How well do first-principles methods describe Mg2Cu3SbO6 (R-3c)?

Lattice constant c: calculated: DFT-r2SCAN 34.46 Å | expt.: 34.327 Å
Lattice constant a: calculated: DFT-r2SCAN 5.341 Å | expt.: 5.344 Å